Calculated properties

Experiment gives IrSi (Pnma) a work function of 5.08 eV (photoemission in UHV).
Task: estimate the r²SCAN result for the (001) surface of MnP-type iridium monosilicide (#62) (12.5 Å film).
Answer: work function 4.9 eV

Q: What does HSE03 give for the (010) surface of orthorhombic InGa2As3 (#44) (6.2 Å film)?
A: The ionization potential is 5.3 eV.

Task: estimate the vdW-DF2 result for the (010) surface of monoclinic WMo2 (#12) (8.9 Å film) (remark: doubtful: it includes the strain energy of another functional's geometry).
Answer: surface energy 2.5 J/m²

Q: What does LDA give for orthorhombic SnGeSe2 (#26)?
A: The calculated band gap is 0.5 eV.

Q: What does GGA-PBEsol give for the (110) surface of tetragonal PtAl4 (#87) (8.8 Å film)?
A: The work function is 4.4 eV.

Q: What does GGA-PBEsol give for a two-dimensional (2D) nanosheet of monoclinic PtPdSe2S2 (#7) (1 layer)?
A: The electron affinity is 4.4 eV.

Q: What does GGA-PBEsol give for Ga incorporated on the Ge sublattice (Ga_Ge) in tetragonal MoGeSi (#107) (1 in 9)?
A: The substitution energy is 0.0 eV.

Q: What does GGA-PBEsol give for Li2TaNbO6 (R-3)?
A: The lattice constant a is 5.166 Å, the lattice constant c is 13.73 Å, the density is 6.025 g/cm³, the mean distance to the nearest neighbour is 1.982 Å and the shortest distance between two atoms is 1.979 Å.

Q: What does GGA-PBEsol give for a neutral Nb-on-Hf antisite in HfTaNbC3 (Imm2) (30-atom cell)?
A: The density of states within about 0.4 eV of the Fermi level is 0.300 states/eV per atom.

Task: estimate the GGA-PBEsol result for N substituting for O (next to 2 Hf) in Ba3Hf2SnO9 (P-3m1) (1 in 18).
Answer: lattice constant a 5.873 Å, lattice constant c 7.213 Å, mean distance from the doped site to its 2 nearest neighbours 2.143 Å and change in volume per atom 0.650 %

Q: What does GGA-PBEsol give for the (100) surface of orthorhombic Ga3PAs2 (#31) (5.9 Å film)?
A: The ionization potential is 5.1 eV.

Q: What does GGA-PBEsol give for GaAlS3 (R3c)?
A: The mean electronic relative permittivity is 8.928 and the long-wavelength refractive index (mean over directions) is 2.988.

In the lab, V2MoO8 (Cmm2) shows a volume of 13.18 Å³/atom (diffraction).
Task: estimate the LAK result for monoclinic V2MoO8 (#3).
Answer: volume 13 Å³ per atom

Task: estimate the GGA-PBEsol result for orthorhombic PtPdGeSi (#26).
Answer: energy of formation -0.6 eV per atom

Task: estimate the r²SCAN result for SiSn (F-43m).
Answer: bulk modulus 64 GPa

In the lab, the (10-10) surface of Ru (P63/mmc) shows a work function of 4.6 eV (single crystal, (10-10) face, recommended from several methods).
Q: What does GGA-PBE give for the (10-10) surface of ruthenium (14.1 Å film)?
A: The work function is 4.8 eV.

Q: What does HSE06@PBE give for the (100) surface of tetragonal Ga2S2Te (#109) (14.5 Å film)?
A: The ionization potential is 5.8 eV.

Measurements on Al (Fm-3m) find a mean surface energy of 0.98 J/m² (crystal-vapor).
Q: What does r²SCAN give for the (001) surface of aluminum (6.1 Å film)?
A: The surface energy is 1.1 J/m².

In experiments on CdS (P63mc), the electron affinity is 4.5 eV (approximate value).
Q: What does HSE06@PBE give for the (11-20) surface of wurtzite cadmium sulphide (#186) (6.2 Å film)?
A: The electron affinity is 3.8 eV.

Task: estimate the LDA result for a slab model of the (001) surface of FeCo3 (about 8 Å thick ({111} on the underlying cubic axes), with Cu for the outermost Fe).
Answer: density of states within about 0.2 eV of the Fermi level 1.153 states/eV per atom, spin polarisation near the Fermi level -69.02 % and largest spin moment on one atom 1.630 μB

Task: estimate the GGA-PBE result for the (001) surface of orthorhombic alane (#58) (8.6 Å film) (remark: doubtful: it includes the strain energy of another functional's geometry).
Answer: surface energy 0.8 J/m²

Task: estimate the MS2 result for the neutral H interstitial (H_i) in MoSi2-type FeAl2 (#139) (27-atom cell).
Answer: net spin moment of the cell 1 μB and largest spin moment on one atom 0.378 μB

Q: What does GGA-PBE give for a sheet of Hf2TiS6 (C2/m) (1 layer)?
A: The mean electron mass is 0.49 electron masses.

Task: estimate the GGA-PBEsol result for C incorporated on the N sublattice (C_N) in ε-triiron nitride (25% C).
Answer: lattice constant a 4.578 Å, lattice constant c 4.262 Å, mean distance from the doped site to its 6 nearest neighbours 1.890 Å and change in volume per atom 0.024 %

Task: estimate the SevenNet-0 (machine-learned potential) result for a neutral O vacancy (next to 1 Ge) in HfZrSiGeO8 (I-4m2) (36-atom cell, from the pure elements).
Answer: defect formation energy 3.7 eV

Task: estimate the r²SCAN result for neutral interstitial N (N_i) in rhombohedral WV6N7 (#148) (28-atom cell, from the pure elements).
Answer: defect formation energy 4.0 eV

Q: What does r²SCAN give for P incorporated on the S sublattice (P_S) in hexagonal NbSnS2 (#194) (1 in 16)?
A: The substitution energy is 1.5 eV.

Task: estimate the GGA-PBE result for a neutral vacancy on the Ni sublattice (V_Ni) (next to 4 Fe and 8 Ni) in tetragonal FePtNi6 (#123) (32-atom cell).
Answer: mean outward shift of the defect site's first shell of neighbours -0.028 Å and largest shift of a host atom 0.039 Å

Task: estimate the GGA-PBEsol result for the (100) surface of orthorhombic TiSnO4 (#31) (9.2 Å film).
Answer: mean distance to the nearest neighbour 1.890 Å, distance between the film's outermost nuclei 8.271 Å and shortest distance between two atoms 1.778 Å

Q: What does SevenNet-0 (machine-learned potential) give for the (0001) surface of alpha-quartz germania (9.6 Å film)?
A: The surface energy is 0.5 J/m².

Q: What does GGA-PBEsol give for Se incorporated on the As sublattice (Se_As) in trigonal Ga2AlP2As (#156) (1 in 4)?
A: The lattice constant a is 3.918 Å, the lattice constant c is 9.577 Å, the mean distance from the doped site to its 4 nearest neighbours is 2.527 Å and the change in volume per atom is 0.918 %.

Q: What does GGA-PBE give for monoclinic LuInGaAlO6 (#8)?
A: The volume is 12 Å³ per atom.